Simulation summary

orthorhombic Mg1 O2 Zn1 (Cmmm); DFT (LDA); calculated electronic band gap 2.0 eV; vs observed: Mg1 O2 Zn1 (alloy, P63mc): band gap = 4.5 eV (film)
monoclinic Nb1 O7 Sr2 Ta1 (Cm), -4.5% equibiaxial strain in (001); SevenNet-l3i5 (machine-learned potential); average volume per atom 18 Å3/atom
rhombohedral Cd4 Mg1 Se2 Te3 (R3m); DFT (LDA); average volume per atom 31 Å3/atom
orthorhombic B2 Ga1 In1 N4 (Amm2), uniaxial strain ∥ [010]: +3.6%, transverse dimensions constant; r²SCAN+D3(BJ)-ATM; ΔE vs. the undeformed cell 12.72 meV atom⁻¹; tension-positive uniaxial stress 11.46 GPa
hexagonal Hf1 Se2 Te2 Zr1 (P-6m2); rVV10; average volume per atom 29 Å3/atom
monoclinic Pt2 S6 Se1 Te1 Ti2 (Cm), lattice parameters set to Sn2Pt2S6TeSe values; DFT (LDA) (remark: doubtful: the gap is so narrow that the bands may be crossed or inverted); calculated E_g (direct) 0.227 eV
rhombohedral Al1 O3 Sc1 (R3c); mBJ (remark: doubtful); m_e* 3.21 m_e
orthorhombic Li1 O1 (Pnma); WC; average volume per atom 8 Å3/atom; vs observed: Li1 O1 (P63/mmc): volume = 8.47 Å³/atom (diffraction)